Computed values

NaMgN (space group P4̄2₁m) / r²SCAN / r2SCAN electronic dielectric constant: 5.08
Cs2MnCl4F2 (space group I4/mmm) / r2SCAN+rVV10 / E_form: -2.23 eV per atom
MnOs₃ (space group Pmma) / r²SCAN / E_form: -0.01 eV per atom
NaPS₃ (space group C222₁) / HSE06 / theoretical band gap: 3.72 eV
LiOH·H₂O (space group Cmc2₁) / optB86b-vdW / theoretical difference between the minimum direct gap and the fundamental band gap of the freestanding monolayer: 0.00 eV / depth of the highest occupied state below the vacuum level in an isolated layer: 5.73 eV / vacuum-level shift from one side of a freestanding layer to the other: 0.00 eV / theoretical band gap shift of the free-standing single layer relative to the bulk: -0.88 eV / total magnetic moment per area of an isolated single layer: 0 μB per nm²
TaAl₃B₅ (space group P3̄m1) / PBE / density: 5.65 g/cm³ / energy above the lowest-energy combination of other phases: 32 meV atom⁻¹ / E_coh per atom: 5.73 eV per atom / DOS at EF: 0.25 per eV per atom
MnO(OH) (space group Pna2₁) / r2SCAN+U+rVV10 / E_form: -1.65 eV per atom; vs expt.: MnO(OH) (monoclinic, P21/c): formation enthalpy -577 kJ/mol (298 K)
Mn₄CoIrGa₂ (space group Pmn2₁) / r²SCAN / density: 9.32 g/cm³ / E_coh per atom: 4.12 eV per atom / DOS at EF: 0.32 per eV per atom
Rb₄Ni₃Cl₁₀ (space group I4/mmm) / r²SCAN / E_form: -1.62 eV per atom
YBiSe₃ (space group P2/m) / PBE / net magnetization: 0.00 μB per atom
Ce₂U₅O₁₃ (space group P1) / r2SCAN+U / volume: 14.8 A^3/atom
Li₁₁Ni₂N₅ (space group P1) / r²SCAN / volume: 11.7 A^3/atom
Ca₂HfSnO₆ (space group P2₁/m) / PBE / net magnetization: 0.00 μB per atom
AuAsF₆ (space group R3̄m) / HSE06 / theoretical min. direct gap: 3.08 eV
Nd3Cu3Sb4 (space group I-43d) / r2SCAN+rVV10 / bulk elastic modulus: 82 GPa
KSi₃AsS₅ (space group P1) / r²SCAN / density: 2.54 g/cm³ / E_coh per atom: 4.01 eV per atom
Mn₃Fe₂Se₆ (space group C2) / r²SCAN / density: 4.57 g/cm³ / E_coh per atom: 3.76 eV per atom
Cd2SiS4 (space group I-42m) / HSE06 / theoretical min. direct gap: 3.67 eV
CsLi₂CuS₂ (space group I4/mmm) / HSE06 / theoretical min. direct gap: 3.88 eV
ThCoSb (space group F4̄3m) / PBE / net magnetization: 0.00 μB per atom
AlOF (space group Pmn2₁) / r²SCAN / density: 3.67 g/cm³ / energy above the lowest-energy combination of other phases: 89 meV atom⁻¹ / E_coh per atom: 5.91 eV per atom
BaLuAuSe₃ (space group Cmcm) / HSE06 / theoretical band gap: 1.99 eV
Hf₃N₄ (space group Cmmm) / PBE / E_form: -1.40 eV per atom
Cs3TlF6 (space group I4/mmm) / r²SCAN / volume: 24.4 A^3/atom; vs expt.: volume 22.22 Å³/atom (diffraction)